Computed values

Calculations on CdInAlTe4 (I-4, tetragonal) with DD-RSH-CAM yield a theoretical smallest direct gap of 2.167 eV.
With HSE06, we obtain for MgHg3S2Te2 (Pm) a theoretical smallest direct gap of 0.424 eV.
Calculations on Sn3Si4 (R-3m, rhombohedral) with HSE06 (remark: doubtful) yield a theoretical smallest direct gap of 0.210 eV.
Calculations on Cs2CdSnBr6 (Fm-3m, cubic) with BEEF-vdW yield a theoretical smallest direct gap of 2.006 eV.
With HSE06, we obtain for Pt2SeS (Fmmm, orthorhombic) ([100] axis strained uniaxially by -1.5%) a theoretical smallest direct gap of 1.429 eV, a strain energy of 2.109 meV atom⁻¹ and a tension-positive uniaxial stress of -2.234 GPa.
With r2SCAN-L, we obtain for Mg2BeS3 (Cc, monoclinic) a theoretical smallest direct gap of 3.908 eV.
With HSE06, we obtain for BaYAgS2Se (Cmcm, orthorhombic) a theoretical smallest direct gap of 2.508 eV.
Calculations on tetragonal silicon(IV) sulfide ((001) in-plane biaxial strain of +1.6%, no out-of-plane cell relaxation) with evGW0@r2SCAN yield a theoretical smallest direct gap of 5.114 eV.
Calculations on InAl5Sb6 (R3, rhombohedral) with r2SCAN0 yield a theoretical smallest direct gap of 2.248 eV.
Calculations on InBiO4 (P2/c) with HISS yield a theoretical smallest direct gap of 2.403 eV.
With GW (G0W0 from PBEsol), we obtain for RbPtO6I (P312, trigonal) (in the KPtO6I lattice) a theoretical smallest direct gap of 4.007 eV.
Calculations on BaAl2Se4 (I422, tetragonal) with rVV10 yield a theoretical smallest direct gap of 2.950 eV.
Experimentally, unstrained Ag2ZnSiS4 (Pc) has an optical gap of 3.28 eV (at an unstated temperature, by diffuse reflectance spectroscopy). With SCAN+rVV10, we obtain for Ag2ZnSiS4 (Pmn21, orthorhombic) ((001) in-plane biaxial strain of +2%, no out-of-plane cell relaxation) a theoretical smallest direct gap of 1.632 eV.
When unstrained InGaS3 (P61) is measured, the band gap is 2.73 eV (imaging spectroscopic ellipsometry). Calculations on InGaS3 (Cmc21, orthorhombic) ([100] axis strained uniaxially by -2%) with HSE06+D3(BJ) yield a theoretical smallest direct gap of 3.102 eV, a strain energy of 2.963 meV atom⁻¹ and a tension-positive uniaxial stress of -2.201 GPa.
Calculations on CaZn2PBr3 (Pm, monoclinic) with HSE06 yield a theoretical smallest direct gap of 2.883 eV.
Calculations on ScYO3 (R-3, rhombohedral) with HSE06 yield a theoretical smallest direct gap of 6.315 eV.